DFT results

Calculations on ThCr2Si2-type SmCo2P2 (+1.6% uniaxial strain parallel to [001]) with PBEsol yield a volume per atom of 14.0 Å³ per atom. Calculations on TiPtO4 in C2/m, #12 with SCAN+rVV10 yield a volume per atom of 11.5 Å³ per atom. With r²SCAN, we obtain for Sr2ZnF6 in I4/mmm, #139 a volume per atom of 13.7 Å³ per atom. Calculations on MnCo2Ge in Fm-3m (+1.6% biaxial strain in the (001) plane) with BLYP yield a volume per atom of 12.5 Å³ per atom. With PBEsol, we obtain for Fe5Si in P-62m, #189 a volume per atom of 10.2 Å³ per atom. Calculations on InGa3Sb2As2 in P3m1, #156 with PET-OMAD-S (machine-learned potential) yield a volume per atom of 27.0 Å³ per atom. With SevenNet-0 (machine-learned potential), we obtain for La4IrO7 in C2/m (-4.5% uniaxial strain along [010]) a volume per atom of 15.6 Å³ per atom. Calculations on TaPt2 in Fd-3m, #227 with OFR2 yield a volume per atom of 16.2 Å³ per atom. Experiment gives TaPt2 (Cmcm) a volume of 15.90 Å³/atom (diffraction).